We ran PET-MAD-S 1.6+D3(BJ) (machine-learned potential) on Li2AgBiCl6 [R3, #146] and found that its formation energy per atom is -1.47 eV/atom.

When TiW5Si4 [P4/mmm] is calculated with HSE06, the formation energy per atom is 0.12 eV/atom.

When Zr2GaAl3 [R-3m, #166] is calculated with r2SCAN, the formation energy per atom is -0.62 eV/atom.

We ran r2SCAN+rVV10 on SnZnS2 [R3m, #160] and found that its formation energy per atom is -0.60 eV/atom.

Measurements on LuPO4 (I41/amd) find a formation enthalpy of -1956 kJ/mol (powder, 298.15 K, oxide-melt solution calorimetry). We ran r2SCAN on LuPO4 [P4/nbm] and found that its formation energy per atom is -3.16 eV/atom.

When ScPtPdIn [F-43m, #216] is calculated with LDA, the formation energy per atom is -0.94 eV/atom.

We ran MACE-MPA-0+D3(BJ) (machine-learned potential) on MgCdZnSe3 [P1, #1] and found that its formation energy per atom is -0.83 eV/atom.

We ran HSE06 on Ca3BeN2O [P4/mmm] (remark: doubtful: it includes the strain energy of another functional's geometry) and found that its formation energy per atom is -1.54 eV/atom.

When CsK2P [Fm-3m, #225] is calculated with r2SCAN, the formation energy per atom is -0.32 eV/atom.

We ran MACE-MPA-0 (machine-learned potential) on AgAuCuPSe4 [I-4] and found that its formation energy per atom is -0.08 eV/atom.

When Au3Co2NiO6 [C2/m] is calculated with HSE06 (remark: not the ground state), the formation energy per atom is -0.85 eV/atom.

We ran r2SCAN+rVV10 on HfMoS2Te2 [P-6m2, #187] and found that its formation energy per atom is -0.98 eV/atom.